| compound | space group | system | functional | result | measured |
|---|---|---|---|---|---|
| shandite-type Co3Sn2S2 | - | -2% equibiaxial strain in (11-20) | GGA-PBEsol | magnetic moment 0.13 μB/atom | unstrained Co3Sn2S2 (shandite, R-3m): saturation moment per atom = 0.1329 μB (magnetometry) |
| orthorhombic ordered Hf0.375Ti0.625Si | Pmm2 | under an applied pressure of 20 GPa | r²SCAN | density of states within about 0.4 eV of the Fermi level 0.431 states/eV per atom | - |